According to r2SCAN meta-GGA, tetragonal WBaO4 (I4_1/amd) has a density of 5.514 g/cm³, a mean distance to the nearest neighbour of 1.941 Å, a lattice constant a of 8.032 Å, a lattice constant c of 7.192 Å and a shortest distance from W to another atom of 1.790 Å. In experiments on WBaO4 (tetragonal, I41/a), the density is 6.35 g/cm³.

At the DFT (PBE) level, rhombohedral CuLi3F6 (R-3) shows a density of 3.116 g/cm³, a mean distance to the nearest neighbour of 1.933 Å, a lattice constant a of 8.500 Å, a lattice constant c of 10.14 Å and a shortest distance from Cu to another atom of 1.924 Å.

At the DFT (PBEsol) level, tetragonal Pt2ThGe2 (I4/mmm) shows a density of states within about 0.2 eV of the Fermi level of 0.488 states/eV per atom.

At the r2SCAN meta-GGA level, monoclinic VTaTi6C4 (Cm) shows a theoretical band gap of 0.00 eV.

According to HSE06@PBE, rhombohedral ordered Mg0.5Hg0.5S (R3m) (+3% (0001) biaxial strain, out-of-plane dimension fixed) has a theoretical band gap of 1.52 eV.

According to rev-vdW-DF2, monoclinic Sn2OF2 (C2/m) ((001) plane strained biaxially by +0.5%) has a lattice constant a of 9.256 Å, a lattice constant b of 7.946 Å, a lattice constant c of 5.160 Å, a density of 5.150 g/cm³, a mean distance to the nearest neighbour of 2.135 Å and a shortest distance from O to its first shell of neighbours of 2.079 Å. Experiment gives Sn2OF2 (C2/m) a = 9.296, b = 8.076, c = 5.074 Å (diffraction structure determination, on the paper's own axes). Experiment gives unstrained Sn2OF2 (C2/m) a density of 5.11 g/cm³ (single crystal, measured density).

According to PBEsol+D3, monoclinic AlGaS3 (Cm) (remark: doubtful: it includes the strain energy of another functional's geometry) has an energy of formation of -0.97 eV per atom.

According to DFT-LDA, Al4Ge (R-3m) has a volume of 24.6 Å³ per atom.

According to PBEsol+U, rutile HfO2 (P42/mnm) has a mean electron mass of 0.73 electron masses.

According to EAM (force field), cubic WTa7 (Im-3m) ((001) plane strained biaxially by +1.5%) has a volume of 17.9 Å³ per atom.

At the DFT-LDA level, Al2SeS (P-6m2) shows a volume of 22.4 Å³ per atom.

According to DFT (PBEsol), wurtzite CdSe (P6_3mc) (remark: without LO-TO splitting) has a top optical phonon of 184 cm⁻¹.

At the DFT (PBEsol) level, bcc V shows an elastic constant C44 of 19.79 GPa, a Poisson's ratio (Hill average) of 0.418, a longitudinal speed of sound in a polycrystal of 6.114 km/s, a transverse speed of sound in a polycrystal of 2.292 km/s and an elastic Debye temperature of 329.5 K. Measurements on it find a C44 of 42.6 GPa (single crystal, 300 K), a Poisson's ratio of 0.36 (bcc), a longitudinal speed of sound of 6.02 km/s, a transverse speed of sound of 2774 m/s (293 K) and a Debye temperature of 399 K (0 K, from elastic constants).

At the r2SCAN meta-GGA level, orthorhombic ordered Hf0.5Zr0.5N (Pmma) ((010) plane strained biaxially by -2.4%) shows a lattice constant a of 5.321 Å, a lattice constant b of 3.204 Å, a lattice constant c of 5.342 Å, a density of 10.86 g/cm³, a mean distance to the nearest neighbour of 2.221 Å and a shortest distance from Zr to its first shell of neighbours of 2.223 Å.

At the r2SCAN meta-GGA level, GaAl2Sb3 (Imm2) shows a hole mass (harmonic mean over directions) of 0.157 m_e.

According to MACE-MPA-0 (machine-learned potential), Fe8PtNi3 (P-3m1) has an energy of formation of 0.06 eV per atom.

At the LDA+U level, tetragonal Sn2CaSrO6 (P4/mmm) shows a mean electron mass of 0.16 electron masses.

According to DFT (PBE), Sr2LaRuO6 (R-3) has a lattice constant a of 6.066 Å, a lattice constant c of 14.21 Å, a density of 5.625 g/cm³, a mean distance to the nearest neighbour of 2.131 Å, a shortest distance from O to its first shell of neighbours of 1.980 Å and a longest distance from O to its first shell of neighbours of 1.980 Å.

According to DFT (PBEsol), cubic ZnLu2S4 (Fd-3m) (remark: without LO-TO splitting) has a top optical phonon of 352 cm⁻¹.

According to DFT (PBEsol), tetragonal AlGaLa2O6 (P4/mmm) (P = 7.5 GPa) has a volume of 10.8 Å³ per atom.

At the SevenNet-l3i5 (machine-learned potential) level, 1:2 ordered perovskite Nb2MgBa3O9 shows a lowest optical phonon at the zone centre (negative if imaginary) of 89.51 cm⁻¹.

At the PET-MAD-S 1.6 (machine-learned potential) level, monoclinic Bi3AgNa2S6 (C2/m) (remark: without LO-TO splitting) shows a top optical phonon of 256 cm⁻¹.

According to DFT (PBE), Pt2GeSi (Pmn21) (+2% biaxial strain in the (010) plane) (remark: doubtful: it includes the strain energy of another functional's geometry) has an energy relative to the unstrained cell of -0.862 meV/atom.

According to Stillinger-Weber (force field), trigonal ordered Cd0.25Zn0.75S (P3m1) ((10-10) plane strained biaxially by +1.5%) has an energy relative to the unstrained cell of 3.782 meV/atom and a mean in-plane stress, positive in tension of 1.877 GPa.